[PBEsol] La2Ti2O7 (space group Cmc21), -3.6% uniaxial strain along [010], other dimensions held: average electron effective mass = 1.27 m_0
[PBE] trigonal HfMoN2 (space group P3m1, no. 156): mass density = 11.38 g/cm^3, average nearest-neighbor distance = 2.210 Å, unit cell dimension a = 2.967 Å, unit-cell edge length c = 11.57 Å, mean distance d_avg of the 6 nearest atoms from the Hf site = 2.284 Å
[PBEsol] rutile-type ZrO2 (remark: without LO-TO splitting): maximum zone-center phonon frequency (no LO-TO splitting) = 769 cm⁻¹; vs measured: ZrO2 (monoclinic, P21/c): highest zone-centre phonon 757 cm⁻¹ (highest Raman-active mode, Raman spectroscopy)
[PBE] monoclinic TiTa4NbC6 (space group Cm, no. 8), uniaxial [010] strain of -4.5%: unit cell dimension a = 10.61 Å, unit-cell parameter b = 3.010 Å, unit-cell edge length c = 8.947 Å, mass density = 12.01 g/cm^3, average nearest-neighbor distance = 2.189 Å, smallest first-neighbour distance of carbon = 2.176 Å
[PBE] trigonal Ga3SbAs2 (space group P3m1, no. 156): formation energy from the elements = -0.26 eV per atom
[PBEsol] trigonal Ti3Mo2CrN6 (space group P3m1, no. 156), in the unit cell of Hf3Mo2CrN6: average nearest-neighbor distance = 2.171 Å, mean distance d_avg of the 6 nearest atoms from the Ti site = 2.193 Å
[PBE] InGa2AlP4 (space group Pm), on the lattice of InGa2AlAs4: average electron effective mass = 0.05 m_0
[PET-OMat-S (machine-learned potential)] monoclinic GeSiN2O (space group P2_1, no. 4), -2.4% equibiaxial strain in (001): mean atomic volume = 12.7 Å^3/atom
[PBE] orthorhombic Ta2CrC3 (space group Immm, no. 71): mean density of states in a window of roughly ±0.2 eV centred on E_F = 0.260 states/eV per atom, spin polarisation in the vicinity of the Fermi level = 0.75 %, largest on-site spin moment = 2.442 μB
[vdW-DF-C09] CaFeCO2 (space group P4/mmm), on the lattice of SrFeCO2: mean density of states in a window of roughly ±0.2 eV centred on E_F = 0.363 states/eV per atom, spin polarisation in the vicinity of the Fermi level = -11.18 %, largest on-site spin moment = 1.944 μB
[BLYP] 2H-Au: ⟨v_F⟩ = 13.47 10⁵ m/s, G_Hill = 21.68 GPa, Young's modulus E in the Hill approximation = 61.23 GPa, elastic stiffness coefficient c11 = 143.4 GPa, elastic stiffness coefficient c12 = 110.3 GPa, elastic stiffness coefficient c13 = 92.16 GPa; vs measured: Au (Fm-3m): shear modulus 28 GPa (hard); Au (fcc, Fm-3m): Young's modulus 78 GPa
[Vashishta (force field)] SiO2 (space group P6422) (remark: without LO-TO splitting): maximum zone-center phonon frequency (no LO-TO splitting) = 592 cm⁻¹; vs measured: SiO2 (rutile (stishovite), P42/mnm): highest zone-centre phonon 967 cm⁻¹ (Raman scattering)
[PBE] orthorhombic NbW2MoS8 (space group Pmm2, no. 25), +2% equibiaxial strain in (010): mean density of states in a window of roughly ±0.4 eV centred on E_F = 0.221 states/eV per atom
[MACE-MPA-0 (machine-learned potential)] rhombohedral HfNiSi4 (space group R-3m, no. 166): G_Hill = 58.31 GPa, Young's modulus E in the Hill approximation = 148.7 GPa, elastic stiffness coefficient c11 = 158.7 GPa, elastic stiffness coefficient c12 = 68.70 GPa, elastic stiffness coefficient c13 = 75.06 GPa, elastic stiffness coefficient c33 = 264.4 GPa
[PBE] rhombohedral CdGeTi2O6 (space group R3, no. 146): formation energy from the elements = -2.22 eV per atom
[rev-vdW-DF2] α-GeSe (space group Pnma), +1.5% uniaxial strain along [001]: mean atomic volume = 23.8 Å^3/atom; vs measured: unstrained GeSe (Pnma): volume 22.57 Å³/atom (diffraction)
[PBE] AlV3O6 (space group R3), +2.4% uniaxial strain along [0001], other dimensions held: average nearest-neighbor distance = 1.952 Å, smallest first-neighbour distance of aluminum = 1.888 Å, longest Al–X distance (X = first-shell neighbor) = 2.027 Å
[PBEsol] monoclinic ZrTiO4 (space group P2/c, no. 13) (remark: doubtful): hole eff. mass (directional harmonic avg.) = 1.642 m_0
[r2SCAN] monoclinic Li5Mn2Fe5O12 (space group C2, no. 5): net magnetization = 0.06 Bohr magnetons per atom
[r2SCAN] orthorhombic Ca2Mn2O5 (space group Pbam, no. 55) (remark: not the ground state): computed energy band gap = 0.00 eV
[r2SCAN] B2 LuIr (space group Pm-3m, no. 221): mean atomic volume = 18.7 Å^3/atom; vs measured: volume 18.46 Å³/atom (diffraction)
[PBEsol] orthorhombic CuCo2Ni (space group Pmm2, no. 25): net magnetization = 1.01 Bohr magnetons per atom
[PBEsol] hexagonal LaRu2Zn (space group P6_3/mmc, no. 194): computed energy band gap = 0.00 eV
[Stillinger-Weber (force field)] trigonal Zn2SeTe (space group P3m1, no. 156), -1.5% equibiaxial strain in (11-20): mean atomic volume = 25.2 Å^3/atom